Computed values

HfTiS4 (space group Cmmm), (010) face, film 16.8 angstroms in thickness; DFT-PBEsol; surface energy σ 0.31 J/m²
Y6Cd2AlGaS14 (space group P3); DFT-HSE06; theoretical electronic band gap 3.18 eV
CsTlClI (space group P4mm), (110) face, film 6.8 angstroms in thickness; DFT-r2SCAN; E_vac − E_VBM 5.19 eV
Y4Al2SnPbSi4 (space group P-1); PW91; theoretical electronic band gap 0.00 eV
AlInSb2 (space group P-4m2); WC (remark: doubtful: it includes the strain energy of another functional's geometry); enthalpy of mixing ΔH_mix from the F-43m end members InSb and AlSb 7.716 meV per atom
rock-salt TiN (space group Fm-3m), (001) surface, 4.2 Å film; DFT-PBE (remark: doubtful: it includes the strain energy of another functional's geometry); surface energy σ 1.27 J/m²
Fe, (001) slab, about 9 Å thick, with cobalt in place of the outermost iron; DFT-PBE; net magnetic moment μ 2.26 μB/atom
rhombohedral Sb2Se3 (space group R-3m), freestanding sheet, 3 layers thick; r²SCAN+rVV10; E_vac − E_VBM 5.19 eV [measured: Sb2Se3 (orthorhombic, Pbnm setting, Pnma): ionisation energy = 5.13 eV ((100) face, XPS valence band edge and secondary electron cut-off)]